[r2SCAN+U] MnPd2F6 (P312): site magnetic moment (max.) = 4.21 μB, μ_0M_s = 0.00 T, FM stabilisation energy against the most favourable competing order = -76 meV per magnetic atom
[r2SCAN] orthorhombic GaGe2La2 (Immm): net magnetization = 0.05 μB/atom
[r2SCAN+U+rVV10] trigonal Br7Mo3Se (P3m1): volume = 27.9 Å^3/atom
[r2SCAN+U] orthorhombic CoO6Pa2 (Immm): E_form = -3.35 eV atom⁻¹
[r2SCAN+rVV10] monoclinic Br6K2Sn (P2_1): E_form = -1.32 eV atom⁻¹ [measured: Br6K2Sn (phase not stated): formation enthalpy = -1218 kJ/mol (298 K)]
[r2SCAN+rVV10] monoclinic Br6HgPb3 (P2_1/m): volume = 30.8 Å^3/atom
[PBE] TiAuSn (F-43m): E_form = -0.22 eV atom⁻¹
[r2SCAN with independent particles and HSE06's gap] orthorhombic B2LaLiO5 (C222_1), gap: HSE06, wavelength: 589, thickness: 500: independent-particle electronic dielectric constant = 2.95
[HSE06] tetragonal I2KTl (I4_1/amd): computed band-gap energy = 3.57 eV
[PBE] hexagonal BDyIr2 (P6_222): E_form = -0.68 eV atom⁻¹
[r2SCAN] Ni2AlSi3 (Pn-3m): volume = 13.2 Å^3/atom
[r2SCAN+rVV10] orthorhombic BiLuO3 (Ccc2): E_form = -2.49 eV atom⁻¹
[r2SCAN] hexagonal LiZnSb (P63mc): net magnetization = 0.00 μB/atom
[HSE06] cubic BF4K (F-43m): volume = 16.3 Å^3/atom [measured: BF4K (Pnma): volume = 13.97 Å³/atom (diffraction)]
[PBEsol, quasi-harmonic to first order] tetragonal BeCaF4 (I4_1/a): direction-averaged linear CTE at room temperature from PBEsol = 16.2 ppm/°C, average linear thermal expansion coefficient from 300 to 1000 K calculated with PBEsol = 18.3 ppm/°C, average Grüneisen parameter at room temperature (PBEsol) = 1.39
[r2SCAN] cubic Cu4HoIn (F-43m): volume = 15.2 Å^3/atom